Calculated properties

Na2NiVF7 (space group Imma) | B1WC (remark: not the ground state; doubtful) | calculated widest gap near the Fermi level 2.631 eV
LaInO3 (space group P63/mmc), Ba substituting for La, 1 in 6 | HSE (remark: doubtful: the k-mesh, or the interpolation on it, may be too coarse) | calculated widest gap near the Fermi level 3.428 eV | calculated gap between filled and empty levels 0.000 eV
brownmillerite-type dicalcium aluminate, Rh_Ca, 1 of 8 replaced | HSE | calculated widest gap near the Fermi level 3.559 eV | calculated gap between filled and empty levels 3.559 eV | net spin moment of the cell 1 μB | largest spin moment on one atom 0.665 μB
InSe3 (space group P1) | rVV10 | calculated widest gap near the Fermi level 0.322 eV | calculated gap between filled and empty levels 0.322 eV
K2NiF4-type Ca2SiO4 (space group I4/mmm), Au substituting for Si, 1 in 5 | RS-DDH (remark: doubtful) | calculated widest gap near the Fermi level 3.101 eV
delafossite cuprous aluminate (space group R-3m) | B1WC | calculated widest gap near the Fermi level 3.368 eV | calculated gap between filled and empty levels 3.368 eV
Cd4Zn2S5Te (space group P3m1), Cd_Zn (q = 0) (next to 4 S), 36-site supercell | HSE | calculated widest gap near the Fermi level 1.190 eV | calculated gap between filled and empty levels 1.190 eV
GaAl6As7 (space group R3), V_As (q = 0) (site 2 of 3), 56-site supercell | sX-LDA | calculated widest gap near the Fermi level 1.044 eV | net spin moment of the cell 1 μB | largest spin moment on one atom 0.242 μB
Mg2InCr3S8 (space group R-3m) | HSE (remark: not the ground state) | calculated widest gap near the Fermi level 2.237 eV | calculated gap between filled and empty levels 2.237 eV | largest spin moment on one atom 2.992 μB
LiNbO3-type zinc metatitanate (space group R3c), Ni_Ti, 1 of 8 replaced | r2SCAN+rVV10 (remark: doubtful) | calculated widest gap near the Fermi level 1.538 eV [expt.: undoped ZnTiO3 (R-3): band gap 3.1 eV]
Ga2Al2P3Sb (space group Pm), B substituting for Ga (next to 3 P and 1 Sb), 1 in 8 | GGA-PBEsol | calculated widest gap near the Fermi level 0.321 eV | calculated gap between filled and empty levels 0.321 eV
Ni2SiO4 (space group Fd-3m) | HISS | calculated widest gap near the Fermi level 5.867 eV | calculated gap between filled and empty levels 5.867 eV | largest spin moment on one atom 1.767 μB [expt.: Ni2SiO4 (Pnma): ordered moment 2.08 μB (for Ni, 2 K, neutron powder diffraction)]
CsNaPb2Br6 (space group R3), neutral Li interstitial, 30-atom cell | DD-PBE0 (remark: doubtful) | calculated widest gap near the Fermi level 2.196 eV
MgZrNb2O8 (space group P2), V_Nb (q = 0) (site 2 of 2), 48-site supercell | B3PW91 (remark: doubtful) | calculated widest gap near the Fermi level 2.421 eV | calculated gap between filled and empty levels 2.421 eV | net spin moment of the cell 3 μB | largest spin moment on one atom 1.146 μB
InAl4N5 (space group Imm2), V_Al (q = 0) (site 1 of 2), 50-site supercell | HSE | calculated widest gap near the Fermi level 1.475 eV | calculated gap between filled and empty levels 1.170 eV | net spin moment of the cell 3 μB | largest spin moment on one atom 0.559 μB [expt.: Al0.8In0.2N (alloy, P63mc): band gap 4.44 eV (film, in the basal plane, 300 K, spectroscopic ellipsometry)]
Sr2Ag2SeTeF2 (space group P4mm), K_Sr (site 1 of 2), 1 of 8 replaced | AM05 | calculated widest gap near the Fermi level 1.107 eV | calculated gap between filled and empty levels 0.000 eV
BaSrAl4O8 (space group P-31m) | r²SCAN | calculated widest gap near the Fermi level 5.218 eV | calculated gap between filled and empty levels 5.218 eV
BeGePAs (space group I212121), Bi substituting for P, 1 in 16 | HISS | calculated widest gap near the Fermi level 1.568 eV | calculated gap between filled and empty levels 1.568 eV
CdZn3S3Te (space group Cm) | sX-LDA | calculated widest gap near the Fermi level 0.826 eV | calculated gap between filled and empty levels 0.826 eV
Mg2SiO4 (space group P-3m1), Ru substituting for Mg (site 1 of 2), 1 in 8 | DD-r2SCANH | calculated widest gap near the Fermi level 5.854 eV | calculated gap between filled and empty levels 5.854 eV [expt.: undoped Mg2SiO4 (forsterite, Pnma): band gap 8.8 eV]
NaLaC2O6 (space group Pmc21), Lu_La, 1 of 4 replaced | GGA-PBEsol (remark: doubtful: the cell isn't fully relaxed) | calculated widest gap near the Fermi level 4.173 eV | calculated gap between filled and empty levels 4.173 eV
ZnSnAsSb (space group Cc) | HSE | calculated widest gap near the Fermi level 0.445 eV | calculated gap between filled and empty levels 0.445 eV
tetragonal silicon disulfide, Fe_Si, 1 of 8 replaced | r²SCAN | calculated widest gap near the Fermi level 1.557 eV | calculated gap between filled and empty levels 0.503 eV
Al6PAsSb4 (space group P1), P_i (q = 0), 48-site supercell | DD-r2SCANH | calculated widest gap near the Fermi level 1.269 eV | calculated gap between filled and empty levels 1.269 eV | net spin moment of the cell 1 μB | largest spin moment on one atom 0.293 μB